How well do first-principles methods describe Ba2Nb2TeO10 (Pbca)?

### Volume
| source | value | notes |
|---|---|---|
| measured | 14.90 Å³/atom | diffraction |
| r²SCAN+rVV10 | 14.84 Å³/atom | calculated |
| r²SCANh | 14.97 Å³/atom | calculated |
| r2SCAN meta-GGA | 15.07 Å³/atom | calculated |